Relaxed structures from a DFT study of Mn on In's site in InAs (F-43m)

They can include metastable forms and reference structures, such as a clean host or a free molecule. Learned potentials proposed many of the starting structures, and made any amorphous part.

A periodic cell (As64In63Mn, charge -1, atomic moments summing to 4.5 μB), relaxed in r2SCAN+rVV10:
128
Lattice="-12.1647 0 12.1647 0 12.1647 12.1647 -12.1647 12.1647 0" pbc="T T T"
As -10.647 10.644 4.546
As -13.687 13.683 4.547
As -4.561 4.562 4.562
As -7.604 7.604 4.561
In -6.082 6.085 6.083
In -9.13 9.132 6.074
In -12.166 12.164 6.068
In -15.2 15.199 6.075
As -7.602 4.562 7.603
As -10.644 7.604 7.601
As -4.559 7.605 7.605
As -13.685 10.645 7.6
As -7.603 10.644 7.602
As -16.728 13.684 7.6
As -10.646 13.682 7.6
As -13.686 16.726 7.601
In -9.127 6.08 9.127
In -12.167 9.123 9.122
In -6.074 9.133 9.131
In -15.207 12.163 9.121
In -9.123 12.167 9.123
In -18.253 15.199 9.128
In -12.163 15.206 9.122
In -15.198 18.254 9.13
As -10.642 4.551 10.642
As -13.684 7.6 10.645
As -7.601 7.604 10.644
As -16.729 10.645 10.644
As -10.644 10.644 10.644
As -4.546 10.644 10.647
As -19.781 13.683 10.641
As -13.685 13.684 10.644
As -7.599 13.683 10.647
As -16.727 16.726 10.643
As -10.645 16.726 10.645
As -13.683 19.78 10.645
In -12.165 6.069 12.164
In -15.207 9.123 12.162
In -9.122 9.123 12.167
In -18.261 12.163 12.163
In -12.165 12.164 12.165
In -6.068 12.164 12.167
In -21.322 15.172 12.193
In -15.207 15.206 12.166
In -9.121 15.206 12.164
In -18.251 18.242 12.169
In -12.164 18.258 12.165
In -15.181 21.309 12.201
Mn -12.165 24.303 12.165
As -22.877 13.615 13.616
As -13.628 22.861 13.628
As -13.686 4.551 13.686
As -16.728 7.603 13.685
As -10.645 7.6 13.684
As -19.782 10.643 13.682
As -13.685 10.644 13.685
As -7.6 10.645 13.685
As -16.729 13.682 13.682
As -10.644 13.684 13.685
As -4.547 13.684 13.687
As -19.776 16.716 13.678
As -13.684 16.726 13.684
As -7.602 16.727 13.686
As -16.726 19.765 13.684
As -10.645 19.78 13.684
In -15.201 6.079 15.202
In -18.255 9.132 15.199
In -12.162 9.123 15.207
In -21.321 12.197 15.172
In -15.206 12.167 15.207
In -9.121 12.164 15.208
In -24.299 15.172 15.171
In -18.253 15.204 15.205
In -12.165 15.206 15.208
In -6.076 15.2 15.201
In -21.289 18.238 15.204
In -15.208 18.245 15.208
In -9.13 18.255 15.199
In -18.245 21.284 15.207
In -12.2 21.31 15.181
In -15.179 24.293 15.179
As -13.684 7.603 16.728
As -16.726 10.644 16.727
As -10.644 10.645 16.729
As -19.773 13.678 16.72
As -13.682 13.682 16.73
As -7.6 13.684 16.729
As -22.815 16.716 16.718
As -16.727 16.72 16.727
As -10.643 16.727 16.727
As -19.769 19.762 16.724
As -13.685 19.765 16.725
As -16.723 22.807 16.723
In -18.247 12.168 18.247
In -21.289 15.204 18.241
In -24.325 18.242 18.243
In -18.247 18.244 18.247
In -12.169 18.244 18.25
In -21.287 21.284 18.249
In -15.207 21.284 18.245
In -18.247 24.321 18.247
In -15.198 9.133 18.256
In -12.163 12.164 18.262
In -15.206 15.204 18.252
In -9.129 15.2 18.254
As -13.681 10.644 19.784
As -16.721 13.679 19.773
As -10.642 13.684 19.782
As -19.767 16.72 19.766
As -13.679 16.718 19.774
As -22.809 19.765 19.768
As -16.725 19.762 19.769
As -19.771 22.807 19.771
In -15.173 12.198 21.321
In -18.241 15.205 21.289
In -12.195 15.173 21.321
In -21.286 18.245 21.286
In -15.205 18.239 21.289
In -24.293 21.31 21.314
In -18.249 21.284 21.287
In -21.315 24.293 21.315
As -16.719 16.718 22.815
As -19.768 19.766 22.81
As -13.616 13.617 22.877
As -22.866 22.862 22.866
In -15.172 15.173 24.299
In -18.244 18.244 24.325
In -21.313 21.31 24.294

A periodic cell (As27In26Mn, charge +1, net moment 3 μB), relaxed in HSE06 with forces of up to 0.12 eV/Å left:
54
Lattice="9.1235 0 -9.1235 0 9.1235 -9.1235 9.1235 9.1235 0" pbc="T T T"
As 10.579 10.538 -16.792
As 16.748 16.789 -16.759
As 13.681 13.676 -16.728
In 9.127 6.123 -15.203
In 12.159 9.154 -15.211
In 9.14 12.133 -15.219
As 10.653 7.611 -13.674
As 7.605 10.645 -13.67
As 13.682 10.659 -13.685
As 10.643 13.676 -13.687
As 16.728 13.675 -13.681
As 13.686 16.706 -13.683
In 6.092 6.082 -12.153
In 9.123 9.124 -12.152
In 15.2 9.144 -12.169
In 12.155 12.171 -12.155
As 13.673 7.606 -10.65
As 10.644 4.54 -10.636
As 7.61 7.592 -10.636
As 16.776 10.544 -10.595
As 4.578 10.643 -10.642
As 10.637 10.646 -10.637
As 7.608 13.708 -10.638
As 13.689 13.676 -10.639
As 10.611 16.79 -10.621
In 6.097 3.015 -9.108
In 3.039 6.123 -9.111
In 9.126 6.072 -9.121
In 15.205 6.117 -9.123
In 6.095 9.124 -9.123
In 12.153 9.123 -9.125
In 3.028 12.133 -9.113
In 9.121 12.18 -9.126
Mn 9.116 18.211 -9.129
As 7.612 4.54 -7.601
As 4.575 7.611 -7.593
As 10.641 7.593 -7.606
As 7.609 10.646 -7.608
As 13.666 10.638 -7.6
As 10.633 13.706 -7.609
In 6.078 0.028 -6.068
In 3.036 3.071 -6.085
In 6.087 6.079 -6.081
In 12.16 6.081 -6.087
In 9.123 9.122 -6.094
In 6.09 12.171 -6.091
As 4.563 4.56 -4.561
As 7.596 7.607 -4.57
As 10.645 10.639 -4.579
In 3.053 0.029 -3.047
In 0.009 3.016 -3.026
In 6.092 3.069 -3.033
In 3.04 6.079 -3.039
In 9.128 6.115 -3.043

A periodic cell (As27In26Mn, net moment 4 μB), relaxed in HSE06 with forces of up to 0.12 eV/Å left:
54
Lattice="9.1235 0 -9.1235 0 9.1235 -9.1235 9.1235 9.1235 0" pbc="T T T"
In 12.13 12.151 -18.22
In 15.215 15.219 -18.232
As 10.558 10.568 -16.811
As 16.773 16.743 -16.765
As 13.677 13.679 -16.729
In 9.115 6.096 -15.207
In 12.131 9.175 -15.236
In 9.153 12.152 -15.237
In 15.197 12.172 -15.198
As 10.652 7.606 -13.693
As 7.614 10.646 -13.688
As 13.682 10.635 -13.687
As 10.643 13.679 -13.693
As 16.726 13.681 -13.679
As 13.684 16.734 -13.685
In 6.081 6.09 -12.163
In 12.17 6.1 -12.162
In 9.131 9.122 -12.166
In 12.172 12.172 -12.171
In 9.139 15.218 -12.158
In 9.099 3.035 -12.135
In 15.236 9.177 -12.136
As 10.648 4.558 -10.648
As 7.605 7.603 -10.641
As 13.701 7.608 -10.649
As 4.556 10.645 -10.633
As 10.649 10.645 -10.646
As 16.804 10.581 -10.567
As 7.603 13.683 -10.644
As 13.69 13.681 -10.642
As 10.603 16.744 -10.599
In 6.113 3.034 -9.145
In 3.034 6.097 -9.129
In 9.124 6.077 -9.122
In 6.078 9.123 -9.116
In 12.17 9.121 -9.128
In 9.124 12.167 -9.122
Mn 9.115 18.193 -9.131
As 7.6 4.558 -7.597
As 4.55 7.608 -7.594
As 10.642 7.603 -7.604
As 7.598 10.645 -7.598
As 13.692 10.643 -7.612
As 10.646 13.68 -7.598
In 6.109 0.015 -6.103
In 3.046 3.046 -6.078
In 6.082 6.101 -6.078
In 12.166 6.088 -6.082
In 9.117 9.122 -6.078
As 4.563 4.561 -4.56
As 10.634 10.645 -4.557
As 7.597 7.607 -4.548
In 3.017 0.016 -3.017
In 6.083 3.047 -3.039

A periodic cell (As27In26Mn, charge -1, net moment 5 μB), relaxed in HSE06:
54
Lattice="9.1235 0 -9.1235 0 9.1235 -9.1235 9.1235 9.1235 0" pbc="T T T"
In 12.13 12.138 -18.223
In 15.22 15.223 -18.21
As 10.565 10.583 -16.808
As 16.754 16.763 -16.752
As 13.675 13.672 -16.736
In 12.128 9.173 -15.242
In 9.151 12.138 -15.241
In 15.196 12.171 -15.195
In 12.168 15.196 -15.202
In 18.214 15.224 -15.217
In 15.222 18.227 -15.218
As 10.643 7.608 -13.7
As 13.683 10.628 -13.686
As 7.601 10.651 -13.693
As 10.634 13.673 -13.695
As 16.733 13.675 -13.677
As 13.684 16.725 -13.686
In 12.166 6.106 -12.161
In 9.124 9.128 -12.174
In 6.089 12.174 -12.159
In 12.174 12.171 -12.174
In 15.203 15.198 -12.166
In 15.24 9.175 -12.129
In 18.223 12.144 -12.131
In 9.162 15.223 -12.149
In 12.151 18.227 -12.148
As 10.649 4.563 -10.649
As 7.601 7.603 -10.646
As 13.702 7.609 -10.641
As 10.647 10.646 -10.646
As 16.799 10.595 -10.569
As 4.555 10.65 -10.647
As 7.606 13.699 -10.641
As 13.693 13.674 -10.635
As 10.62 16.762 -10.613
In 12.153 15.222 -9.153
In 9.125 6.078 -9.122
In 6.072 9.127 -9.122
In 12.176 9.128 -9.121
In 15.238 12.144 -9.144
In 9.124 12.172 -9.121
Mn 9.117 18.182 -9.13
As 7.599 4.563 -7.596
As 4.548 7.608 -7.602
As 10.646 7.604 -7.6
As 7.599 10.646 -7.599
As 13.693 10.651 -7.597
As 10.643 13.697 -7.602
In 3.039 3.051 -6.082
In 6.086 6.105 -6.079
In 9.125 9.128 -6.069
As 4.563 4.573 -4.559
As 10.647 10.651 -4.552
As 7.605 7.609 -4.543

A periodic cell (As27In26Mn, charge +4), relaxed in HSE06 with forces of up to 0.12 eV/Å left:
54
Lattice="9.1235 0 -9.1235 0 9.1235 -9.1235 9.1235 9.1235 0" pbc="T T T"
As 10.437 10.438 -16.961
As 16.88 16.889 -16.883
As 13.686 13.671 -16.729
In 12.133 9.124 -15.222
In 15.215 12.187 -15.206
In 12.168 15.214 -15.194
As 10.631 7.601 -13.677
As 7.604 10.628 -13.676
As 13.69 10.631 -13.684
As 10.635 13.664 -13.681
As 16.735 13.674 -13.682
As 13.685 16.726 -13.681
In 12.166 6.093 -12.168
In 9.115 9.139 -12.152
In 12.16 12.181 -12.153
In 15.199 15.208 -12.166
In 15.233 9.124 -12.127
As 7.592 7.583 -10.65
As 10.629 4.581 -10.636
As 13.677 7.594 -10.637
As 4.575 10.634 -10.647
As 10.64 10.619 -10.642
As 7.611 13.66 -10.639
As 13.683 13.666 -10.628
As 10.492 16.889 -10.473
As 16.937 10.458 -10.439
In 6.098 3.032 -9.075
In 3.036 6.103 -9.073
In 9.117 6.12 -9.119
In 6.097 9.146 -9.131
In 12.152 9.139 -9.119
In 9.125 12.17 -9.124
Mn 9.122 18.199 -9.131
As 7.607 4.572 -7.609
As 4.573 7.611 -7.6
As 10.652 7.579 -7.597
As 7.606 10.624 -7.602
As 13.67 10.626 -7.606
As 10.635 13.661 -7.609
In 6.093 0.035 -6.096
In 9.075 3.041 -6.092
In 3.055 3.064 -6.079
In 0.031 6.108 -6.1
In 6.077 6.091 -6.073
In 9.133 9.141 -6.093
As 4.558 4.567 -4.562
As 7.606 7.603 -4.568
As 10.649 10.627 -4.574
In 6.079 3.069 -3.058
In 3.04 0.042 -3.034
In 0.05 3.038 -3.03
In 9.091 6.107 -3.024
In 3.031 3.05 -0.05
In 6.103 6.11 -0.029

A periodic cell (As27In26Mn, charge +4, net moment 2 μB), relaxed in HSE06 with forces of up to 0.12 eV/Å left:
54
Lattice="9.1235 0 -9.1235 0 9.1235 -9.1235 9.1235 9.1235 0" pbc="T T T"
As 10.56 10.57 -16.823
As 16.761 16.752 -16.774
As 13.678 13.659 -16.729
In 12.151 9.168 -15.223
In 15.217 12.181 -15.206
As 10.644 7.612 -13.698
As 7.601 10.641 -13.682
As 13.686 10.633 -13.684
As 10.636 13.659 -13.692
As 16.733 13.666 -13.681
As 13.684 16.705 -13.686
In 6.088 6.076 -12.161
In 12.164 6.106 -12.162
In 9.116 9.142 -12.162
In 12.159 12.18 -12.156
In 15.226 9.158 -12.138
As 7.599 7.585 -10.651
As 10.639 4.563 -10.64
As 13.684 7.606 -10.642
As 4.573 10.643 -10.647
As 10.64 10.624 -10.645
As 16.794 10.587 -10.562
As 7.607 13.674 -10.641
As 13.689 13.664 -10.642
As 10.607 16.752 -10.596
In 6.086 3.041 -9.085
In 3.052 6.081 -9.089
In 9.123 6.101 -9.123
In 6.091 9.144 -9.131
In 12.158 9.146 -9.111
In 9.126 12.182 -9.121
Mn 9.112 18.197 -9.133
As 7.609 4.565 -7.606
As 4.559 7.612 -7.603
As 10.645 7.582 -7.598
As 7.605 10.624 -7.604
As 13.672 10.641 -7.595
As 10.643 13.673 -7.605
In 6.08 0.034 -6.082
In 9.107 3.034 -6.097
In 3.043 3.063 -6.073
In 0.028 6.083 -6.08
In 6.088 6.106 -6.076
In 12.158 6.078 -6.084
In 9.134 9.146 -6.079
As 4.56 4.576 -4.562
As 7.605 7.606 -4.553
As 10.649 10.64 -4.564
In 3.045 0.033 -3.039
In 0.026 3.035 -3.027
In 6.083 3.069 -3.045
In 9.108 6.086 -3.039
In 3.035 3.04 -0.024
In 6.075 6.083 -0.021

A periodic cell (As27In26Mn, charge +1, net moment 3 μB), relaxed in DD-RSH-CAM:
54
Lattice="9.1235 0 -9.1235 0 9.1235 -9.1235 9.1235 9.1235 0" pbc="T T T"
In 12.148 12.137 -18.233
As 10.598 10.573 -16.775
As 13.679 13.671 -16.733
As 16.721 16.753 -16.73
In 9.121 6.117 -15.202
In 12.151 9.162 -15.219
In 9.145 12.135 -15.224
As 10.652 7.611 -13.681
As 7.606 10.646 -13.677
As 13.682 10.649 -13.686
As 10.636 13.674 -13.689
As 16.733 13.672 -13.68
As 13.687 16.708 -13.683
In 6.091 6.079 -12.153
In 12.163 6.087 -12.162
In 9.124 9.127 -12.159
In 15.208 9.153 -12.162
In 12.158 12.173 -12.16
As 10.649 4.543 -10.64
As 7.61 7.593 -10.638
As 13.68 7.607 -10.65
As 4.572 10.645 -10.641
As 10.639 10.648 -10.639
As 16.754 10.586 -10.616
As 7.605 13.707 -10.64
As 13.689 13.671 -10.635
As 10.642 16.753 -10.648
In 6.101 3.021 -9.11
In 3.043 6.118 -9.116
In 9.126 6.069 -9.122
In 15.203 6.111 -9.117
In 6.089 9.126 -9.123
In 12.157 9.125 -9.124
In 9.121 12.184 -9.124
Mn 9.116 18.203 -9.128
As 7.611 4.544 -7.596
As 4.569 7.612 -7.592
As 10.64 7.591 -7.604
As 7.606 10.647 -7.606
As 13.673 10.64 -7.602
As 10.638 13.706 -7.607
In 6.079 0.017 -6.07
In 3.037 3.065 -6.085
In 6.087 6.085 -6.082
In 12.161 6.078 -6.086
In 9.123 9.125 -6.088
In 6.087 12.173 -6.087
As 4.562 4.563 -4.561
As 7.597 7.608 -4.564
As 10.645 10.642 -4.572
In 3.053 0.019 -3.044
In 0.004 3.021 -3.022
In 6.091 3.063 -3.034
In 9.131 6.111 -3.043

A periodic cell (As27In26Mn, net moment 4 μB), relaxed in DD-RSH-CAM with forces of up to 0.13 eV/Å left:
54
Lattice="9.1235 0 -9.1235 0 9.1235 -9.1235 9.1235 9.1235 0" pbc="T T T"
In 12.134 12.153 -18.218
In 15.213 15.218 -18.226
As 10.571 10.582 -16.799
As 13.675 13.677 -16.728
As 16.751 16.733 -16.744
In 12.134 9.178 -15.233
In 9.155 12.153 -15.234
In 15.198 12.173 -15.199
In 18.232 15.218 -15.205
As 10.653 7.604 -13.695
As 7.612 10.647 -13.689
As 13.682 10.636 -13.687
As 10.644 13.678 -13.694
As 16.724 13.68 -13.678
As 13.684 16.732 -13.685
In 6.08 6.092 -12.164
In 12.17 6.101 -12.162
In 9.13 9.123 -12.169
In 12.172 12.173 -12.17
In 9.145 15.217 -12.16
In 15.233 9.18 -12.139
In 18.22 12.16 -12.138
As 10.649 4.557 -10.649
As 7.605 7.603 -10.641
As 13.703 7.606 -10.649
As 4.555 10.645 -10.635
As 10.648 10.644 -10.646
As 16.79 10.596 -10.58
As 7.602 13.685 -10.645
As 13.691 13.68 -10.643
As 10.625 16.733 -10.62
In 6.109 3.036 -9.147
In 9.123 6.075 -9.122
In 6.076 9.123 -9.117
In 12.173 9.122 -9.128
In 9.124 12.17 -9.122
In 12.16 15.219 -9.135
Mn 9.114 18.188 -9.132
As 7.598 4.557 -7.595
As 4.548 7.606 -7.594
As 10.641 7.602 -7.605
As 7.599 10.644 -7.599
As 13.693 10.644 -7.609
As 10.647 13.682 -7.597
In 6.103 0.01 -6.096
In 3.045 3.046 -6.079
In 6.082 6.102 -6.078
In 12.168 6.09 -6.081
In 9.118 9.123 -6.075
As 4.563 4.561 -4.56
As 10.636 10.646 -4.556
As 7.597 7.605 -4.546
In 3.024 0.011 -3.023
In 6.084 3.047 -3.038

A periodic cell (As27In26Mn, charge -1, net moment 5 μB), relaxed in DD-RSH-CAM:
54
Lattice="9.1235 0 -9.1235 0 9.1235 -9.1235 9.1235 9.1235 0" pbc="T T T"
In 12.133 12.142 -18.224
In 15.215 15.218 -18.21
As 10.576 10.596 -16.797
As 13.674 13.671 -16.734
As 16.739 16.749 -16.737
In 12.132 9.173 -15.239
In 9.149 12.142 -15.238
In 15.196 12.17 -15.196
In 12.168 15.197 -15.203
In 18.215 15.219 -15.212
In 15.217 18.229 -15.214
As 10.644 7.608 -13.7
As 13.683 10.63 -13.687
As 7.6 10.652 -13.692
As 10.637 13.672 -13.696
As 16.731 13.674 -13.677
As 13.684 16.723 -13.686
In 12.167 6.106 -12.162
In 9.124 9.128 -12.174
In 12.173 12.17 -12.173
In 9.162 15.218 -12.153
In 15.204 15.199 -12.166
In 12.156 18.228 -12.153
In 15.237 9.176 -12.132
In 18.224 12.148 -12.134
As 10.65 4.565 -10.65
As 7.602 7.604 -10.645
As 13.702 7.609 -10.642
As 10.647 10.645 -10.646
As 16.787 10.609 -10.58
As 4.556 10.651 -10.648
As 7.606 13.699 -10.641
As 13.693 13.674 -10.638
As 10.635 16.749 -10.628
In 12.158 15.218 -9.153
In 9.125 6.077 -9.122
In 6.072 9.127 -9.122
In 12.177 9.128 -9.121
In 15.235 12.148 -9.143
In 9.124 12.172 -9.121
Mn 9.116 18.179 -9.13
As 7.598 4.565 -7.595
As 4.547 7.607 -7.601
As 10.645 7.604 -7.601
As 7.6 10.645 -7.599
As 13.692 10.652 -7.597
As 10.643 13.697 -7.602
In 3.039 3.052 -6.082
In 6.086 6.105 -6.078
In 9.125 9.128 -6.069
As 4.563 4.573 -4.559
As 10.648 10.652 -4.553
As 7.605 7.609 -4.542
In 6.089 3.052 -3.035

A periodic cell (As27In26Mn, charge +4), relaxed in DD-RSH-CAM with forces of up to 0.13 eV/Å left:
54
Lattice="9.1235 0 -9.1235 0 9.1235 -9.1235 9.1235 9.1235 0" pbc="T T T"
In 15.231 15.241 -18.209
As 10.513 10.511 -16.858
As 13.683 13.661 -16.752
As 16.819 16.821 -16.822
In 12.115 9.166 -15.233
In 9.14 12.138 -15.23
In 15.206 12.18 -15.192
In 12.19 15.21 -15.184
In 18.218 15.239 -15.237
As 10.625 7.6 -13.686
As 7.582 10.645 -13.695
As 13.683 10.614 -13.69
As 10.632 13.669 -13.692
As 16.747 13.668 -13.681
As 13.691 16.738 -13.684
In 12.162 6.12 -12.163
In 9.1 9.15 -12.169
In 12.181 12.18 -12.164
In 15.196 15.205 -12.188
In 15.248 9.168 -12.121
In 18.231 12.143 -12.134
In 9.151 15.238 -12.125
As 10.648 4.557 -10.652
As 10.639 10.628 -10.65
As 7.6 13.682 -10.653
As 7.583 7.581 -10.64
As 13.694 7.6 -10.647
As 4.552 10.648 -10.646
As 13.692 13.668 -10.621
As 10.578 16.829 -10.559
As 16.86 10.521 -10.53
Mn 9.138 18.174 -9.151
In 12.114 3.019 -9.094
In 9.127 6.095 -9.126
In 6.063 9.145 -9.122
In 12.18 9.15 -9.108
In 15.248 12.133 -9.143
In 9.127 12.186 -9.115
In 12.145 15.233 -9.135
As 7.596 4.548 -7.593
As 4.543 7.595 -7.588
As 10.651 7.58 -7.602
As 7.603 10.623 -7.605
As 13.696 10.645 -7.594
As 10.643 13.685 -7.597
In 3.038 3.058 -6.09
In 6.09 6.107 -6.079
In 9.14 9.143 -6.062
In 15.231 9.116 -6.116
As 4.551 4.566 -4.56
As 7.607 7.593 -4.552
As 10.655 10.648 -4.557
In 3.029 0.011 -3.03
In 6.073 3.064 -3.031

A periodic cell (As27In26Mn, charge +4, net moment 4 μB), relaxed in DD-RSH-CAM with forces of up to 0.16 eV/Å left:
54
Lattice="9.1235 0 -9.1235 0 9.1235 -9.1235 9.1235 9.1235 0" pbc="T T T"
In 12.126 12.151 -18.218
As 10.574 10.574 -16.766
As 13.686 13.667 -16.742
As 16.732 16.713 -16.72
In 12.135 9.185 -15.217
In 9.138 12.154 -15.214
In 15.206 12.177 -15.204
In 12.17 15.202 -15.204
As 10.645 7.604 -13.681
As 13.684 10.632 -13.689
As 7.598 10.654 -13.675
As 10.649 13.662 -13.695
As 16.728 13.67 -13.681
As 13.687 16.716 -13.684
In 12.162 6.105 -12.153
In 9.108 9.143 -12.158
In 15.222 9.173 -12.154
In 12.165 12.174 -12.153
In 15.205 15.201 -12.162
As 13.697 7.601 -10.656
As 7.61 13.679 -10.651
As 10.633 16.712 -10.657
As 10.644 4.552 -10.642
As 7.592 7.582 -10.642
As 10.644 10.625 -10.645
As 16.774 10.589 -10.623
As 4.555 10.652 -10.633
As 13.688 13.672 -10.633
In 6.114 3.031 -9.121
In 3.044 6.093 -9.096
In 9.122 6.093 -9.119
In 6.074 9.145 -9.123
In 12.173 9.142 -9.113
In 9.123 12.181 -9.118
Mn 9.12 18.195 -9.136
As 7.607 4.551 -7.595
As 4.552 7.608 -7.59
As 10.655 7.58 -7.606
As 7.604 10.628 -7.606
As 13.688 10.649 -7.609
As 10.64 13.68 -7.6
In 6.085 0.047 -6.081
In 3.052 3.066 -6.091
In 0.02 6.087 -6.068
In 6.086 6.106 -6.082
In 9.134 9.142 -6.077
As 4.56 4.57 -4.563
As 7.606 7.598 -4.564
As 10.65 10.653 -4.576
In 9.123 6.082 -3.057
In 3.041 0.049 -3.046
In 0.009 3.038 -3.036
In 6.071 3.07 -3.028
In 6.081 6.09 -0.013

A periodic cell (As27In26Mn, charge +4, net moment 2 μB), relaxed in DD-RSH-CAM with forces of up to 0.10 eV/Å left:
54
Lattice="9.1235 0 -9.1235 0 9.1235 -9.1235 9.1235 9.1235 0" pbc="T T T"
In 12.145 12.152 -18.226
As 10.578 10.585 -16.793
As 13.678 13.666 -16.731
As 16.713 16.701 -16.728
In 12.151 9.191 -15.22
In 9.144 12.152 -15.223
In 12.165 15.202 -15.205
As 10.648 7.612 -13.696
As 7.602 10.649 -13.687
As 13.684 10.649 -13.687
As 10.643 13.665 -13.698
As 16.732 13.675 -13.684
As 13.688 16.702 -13.685
In 6.088 6.076 -12.163
In 12.167 6.11 -12.156
In 9.117 9.141 -12.159
In 12.161 12.178 -12.151
In 9.131 3.038 -12.144
In 15.219 9.165 -12.149
As 10.646 16.701 -10.65
As 10.65 4.559 -10.645
As 7.598 7.58 -10.649
As 13.683 7.604 -10.647
As 4.563 10.65 -10.644
As 10.636 10.625 -10.642
As 16.751 10.615 -10.607
As 7.604 13.676 -10.647
As 13.69 13.672 -10.645
In 6.091 3.042 -9.1
In 3.054 6.083 -9.092
In 9.128 6.092 -9.12
In 6.093 9.143 -9.129
In 12.167 9.142 -9.11
In 9.127 12.181 -9.12
Mn 9.11 18.193 -9.139
As 7.603 4.56 -7.596
As 4.557 7.612 -7.599
As 10.642 7.582 -7.603
As 7.606 10.626 -7.606
As 13.672 10.65 -7.598
As 10.646 13.675 -7.603
In 6.077 0.039 -6.082
In 3.039 3.061 -6.074
In 0.03 6.085 -6.074
In 6.093 6.112 -6.073
In 9.141 9.142 -6.076
In 6.097 12.18 -6.082
As 4.557 4.572 -4.568
As 7.604 7.605 -4.555
As 10.643 10.65 -4.56
In 3.043 0.035 -3.043
In 6.083 3.066 -3.038
In 9.119 6.077 -3.049
In 6.068 6.076 -0.015
